First-principles data

Formula, Space group, System, Theory, Remark, Result, observed
CdNa6O4, "P42/nmc, No. 137", -, DFT (r2SCAN), -, isochoric specific heat at 298 K 0.765 J/(g K), -
TiBaOF4, "Pbcm, No. 57", at 300 K, DFT (r2SCAN), -, median speed (heat carriers along the best direction) 1.9 km/s; median lifetime (heat carriers along the best direction) 1.0 ps, -
BaP4Te2, "Pnma, No. 62", -, HSE06 + SOC, -, undoped conductivity over relaxation time (900 K) 0.00027 ×10¹⁸ per Ω m s, -
ordered ZnGe0.5Si0.5As2, "I-4, No. 82", -, HSE06 + SOC, -, undoped conductivity over relaxation time (900 K) 0.0016 ×10¹⁸ per Ω m s, -
Hf3SiO8, "P-43m, No. 215", at 300 K, DFT (r2SCAN), -, cubic forces at classical thermal displacements percent of harmonic 11; four phonon percent of heat carrying phonons scattering 10; tunnelling percent of conductivity 6, -
Ru4Nb3Mg, "I4/mmm, No. 139", -, DFT (r2SCAN), -, resistivity at 300 K (a) 42 μΩ cm; resistivity at 300 K (c) 74 μΩ cm, -
FeTi2O5 (ferrous dititanate), "C2/c, No. 15", at 600 K, r²SCAN+U, -, lattice thermal conductivity within one 100 nm grain (a) 2.9 W/(m K); lattice thermal conductivity within one 100 nm grain (b) 3.0 W/(m K); lattice thermal conductivity within one 100 nm grain (c) 3.5 W/(m K), -
ScBiS3, "P21/m, No. 11", holes, HSE06 + SOC, -, highest power factor over relaxation time (300 K) 7.9 ×10¹⁰ W/(m K² s); highest power factor over relaxation time (600 K) 16 ×10¹⁰ W/(m K² s); highest power factor over relaxation time (900 K) 22 ×10¹⁰ W/(m K² s), -
MnBa3N3, "P63/m, No. 176", -, DFT-PBEsol, -, "plasma energy (carriers by spin, each) 1.1 eV; states at Fermi level (carriers by spin, each) 0.16 per eV per atom; electron phonon coupling lambda (carriers by spin, each) 0.49; transport electron phonon coupling (carriers by spin, each) 0.57", -
2H-molybdenum(IV) selenide, "P63/mmc, No. 194", CB electrons, PBEsol on HSE06 bands + SOC, -, drift mobility at 300 K (a) 150 cm²/(V s); drift mobility at 300 K (c) 170 cm²/(V s), -
Ga5O8H, "P63mc, No. 186", CB electrons, r²SCAN + SOC, -, Seebeck coefficient at 600 K (doping 1e+18 per cm³) -418 μV/K; Seebeck coefficient at 600 K (doping 1e+19 per cm³) -226 μV/K; Seebeck coefficient at 600 K (doping 1e+20 per cm³) -76 μV/K, -
ordered In0.125Ga0.875N, "Cm, No. 8", -, DFT (r2SCAN), signs depend on the cell's orientation, piezoelectric strain coefficient (d11) 3.0 pC/N; piezoelectric strain coefficient (d12) -1.6 pC/N; piezoelectric strain coefficient (d13) -1.5 pC/N; piezoelectric strain coefficient (d15) 0.1 pC/N; piezoelectric strain coefficient (d24) 1.6 pC/N; piezoelectric strain coefficient (d26) -3.4 pC/N, -
Al5AgS8, "F-43m, No. 216", -, DFT (r2SCAN), -, rms displacement along one axis at 298 K (Ag) 0.111 Å; rms displacement along one axis at 298 K (Al) 0.092 Å; rms displacement along one axis at 298 K (S) 0.085 Å, -
Bi4Ba8OF2, "I4/mmm, No. 139", CB electrons, r²SCAN + SOC, "The undoped crystal's own electrons and holes change the coefficient by 10 μV/K or more up to 10¹⁹ per cm³ at 300 K, up to 10²⁰ at 600 K and up to 10²⁰ at 900 K, and the second set's often at heavier doping and lower temperature too. Those values, of which some even have their sign reversed, hang on the gap, and on giving electrons and holes the same relaxation time. r2SCAN usually makes a gap too narrow. HSE06 gives these bands a gap of 0.38 eV", Seebeck coefficient at 900 K (doping 1e+18 per cm³) 41 μV/K; Seebeck coefficient at 900 K (doping 1e+19 per cm³) 23 μV/K; Seebeck coefficient at 900 K (doping 1e+20 per cm³) -93 μV/K, -
SrFe2As2 (strontium iron arsenide), "I4/mmm, No. 139", -, DFT (r2SCAN), -, mean phonon frequency (Sr) 96 cm-1; mean phonon frequency (Fe) 188 cm-1; mean phonon frequency (As) 161 cm-1, -
3R-zinc thioindate, -, -, hybrid DFT (HSE06), -, electronic permittivity 6.20; refractive index 2.49; birefringence 0.056; reflectance below the gap 0.182; electronic polarisability 24.1 Å³ per formula unit, "refractive index 2.5 (single crystal, at 480 nm, interference fringes at 10 micrometre wavelength); ZnIn2S4 (layered): electronic permittivity 6 (in the basal plane, 300 K, infrared)"